At the PBEsol level, paraelectric LiNbO₃ [R-3c] (at 16 gigapascals) shows a harmonic mean of the directional hole effective masses of 0.749 m0.
According to RPBE, cubic BaTiO₃ [Pm-3m] (remark: doubtful) has a harmonic mean of the directional hole effective masses of 1.193 m0.
At the GFN1-xTB (tight binding) level, GaB5N6 [P-62m] (-2.4% biaxial strain in the (11-20) plane, other dimensions held) (remark: doubtful: it relaxed to a cell whose proportions differ from the given one's by over 8%) shows a harmonic mean of the directional hole effective masses of 1.158 m0, a strain energy Es of 12.91 meV per atom and a half-trace of the in-plane stress tensor (compression negative) of -8.519 GPa.
At the PBEsol level, monoclinic Ge₃SiO₈ [C2/m] (uniaxial strain ε = -0.8% along [001]) shows a harmonic mean of the directional hole effective masses of 1.294 m0, a strain energy Es of 0.408 meV per atom and a σ_uniaxial (tensile > 0) of -1.564 GPa.
At the LDA level, tetragonal ZrSnC₂ [P-4m2] (remark: doubtful: the gap is so narrow that the bands may be inverted) shows a harmonic mean of the directional hole effective masses of 0.550 m0.
At the PBEsol level, AlGa4P3As2 [R3m] shows a harmonic mean of the directional hole effective masses of 0.167 m0.
According to LDA, trigonal HfSiO₄ [P321] has a harmonic mean of the directional hole effective masses of 1.415 m0.
At the PBE level, cubic InF₃ [Pm-3m] (biaxially strained by -3% in the (110) plane) (remark: doubtful) shows a harmonic mean of the directional hole effective masses of 2.774 m0 and a strain energy Es of 16.01 meV per atom.
At the PBEsol level, tetragonal ZnTaNbO₆ [P4₂nm] shows a harmonic mean of the directional hole effective masses of 1.870 m0.
At the PBE level, tetragonal SiWO₅ [I4mm] (remark: doubtful) shows a harmonic mean of the directional hole effective masses of 1.436 m0.
According to LDA, SnGe5N8 [R-3m] has a harmonic mean of the directional hole effective masses of 0.811 m0.
At the PBE level, monoclinic Cd₄HgZnS₆ [Cm] (at 3 gigapascals) shows a harmonic mean of the directional hole effective masses of 0.270 m0.
According to PBEsol, tetragonal RbKNb₂O₆ [P4/mmm] (uniaxial strain ε = +1.6% along [001]) (remark: doubtful) has a harmonic mean of the directional hole effective masses of 1.397 m0.
According to PBE, monoclinic Li₂TaNbO₆ [C2] has a harmonic mean of the directional hole effective masses of 1.596 m0.
At the PW91 level, hexagonal ZrSiC₂ [P6₃mc] shows a harmonic mean of the directional hole effective masses of 0.221 m0.
At the PBE level, orthorhombic tridymite (SiO₂) [C222₁] (remark: doubtful) shows a harmonic mean of the directional hole effective masses of 2.405 m0.
According to PBEsol, orthorhombic Li₄AlTaO₆ [Amm2] (biaxially strained by +1.5% in the (100) plane) has a harmonic mean of the directional hole effective masses of 2.027 m0, a strain energy Es of 1.444 meV per atom and a half-trace of the in-plane stress tensor (compression negative) of 1.818 GPa.
At the LDA level, monoclinic Y₂GaAl₃N₆ [Cm] (remark: doubtful) shows a harmonic mean of the directional hole effective masses of 2.432 m0.
At the PBEsol level, GaAlO3 [Cm] (-2.4% biaxial strain in the (100) plane) (remark: doubtful) shows a harmonic mean of the directional hole effective masses of 3.687 m0.
At the PBEsol level, orthorhombic Sn₂ZrSiO₆ [Amm2] (in the Ge₂ZrSiO₆ lattice) shows a harmonic mean of the directional hole effective masses of 0.420 m0.
According to PBEsol, trigonal SrMg₂P₂ [P-3m1] (in the SrMg₂As₂ lattice) has a harmonic mean of the directional hole effective masses of 0.318 m0.
At the PBE+D3(BJ) level, trigonal In₃GaTe₂S₂ [P3m1] (biaxially strained by +1.5% in the (0001) plane, cell otherwise fixed) shows a harmonic mean of the directional hole effective masses of 0.221 m0, a strain energy Es of 3.186 meV per atom and a half-trace of the in-plane stress tensor (compression negative) of 1.176 GPa.
According to TASK, cubic SrZrO3 [Pm-3m] (remark: doubtful) has a harmonic mean of the directional hole effective masses of 1.328 m0.
According to PBE, rhombohedral Li₁₆Ta₂N₈O [R-3] has a harmonic mean of the directional hole effective masses of 2.857 m0.
At the r²SCAN+D3(BJ) level, monoclinic BiSbSe₃ [C2/m] (remark: doubtful: the gap is so narrow that the bands may be inverted) shows a harmonic mean of the directional hole effective masses of 0.286 m0.
According to PBE, orthorhombic Ti₂N₂O [Cmc2₁] (uniaxial strain ε = +1.5% along [100]) (remark: doubtful) has a harmonic mean of the directional hole effective masses of 2.044 m0.
At the PW91 level, trigonal TiSiC₂ [P3m1] (remark: doubtful) shows a harmonic mean of the directional hole effective masses of 0.814 m0.
According to RPBE, rhombohedral BaPbOS [R3m] (remark: doubtful) has a harmonic mean of the directional hole effective masses of 1.018 m0.
According to PBE+D3, monoclinic La₂LuAlO₆ [C2/m] (uniaxial strain ε = -1.6% along [001]) has a harmonic mean of the directional hole effective masses of 1.465 m0, a strain energy Es of 2.645 meV per atom and a σ_uniaxial (tensile > 0) of -4.088 GPa.
At the WC level, trigonal Cd₃ZnSe₄ [P3m1] (+3% shear deformation between [11-20] and [1-100]) shows a harmonic mean of the directional hole effective masses of 0.198 m0, a strain energy Es of 1.009 meV per atom and a shear component of the stress tensor of 0.421 GPa.
At the PBE level, monoclinic Ge₂SeSO₆ [Pm] shows a harmonic mean of the directional hole effective masses of 1.994 m0.
At the PBEsol level, 3R-MoS₂ [R3m] (biaxially strained by +0.5% in the (0001) plane) shows a harmonic mean of the directional hole effective masses of 0.628 m0. Measurements on unstrained MoS2 (2H, P63/mmc) find a hole mass of 0.8 m_e (in the basal plane, 20 K, ARPES).